{"formula": "SnGaCuS4", "sg": "I-4, tetragonal", "xc": "r²SCAN", "cell volume per atom [Å³ per atom]": 21.8}
{"formula": "RbIrAs", "sg": "P4/nmm", "xc": "r²SCAN", "cell volume per atom [Å³ per atom]": 31.0}
{"formula": "Ca2Cu", "sg": "Pnma", "xc": "r2SCAN+rVV10", "cell volume per atom [Å³ per atom]": 30.1}
{"formula": "PbO2", "sg": "P-3m1, trigonal", "expt.": "PbO2 (P42/mnm): volume = 13.88 Å³/atom (diffraction)", "xc": "r²SCAN", "cell volume per atom [Å³ per atom]": 15.2}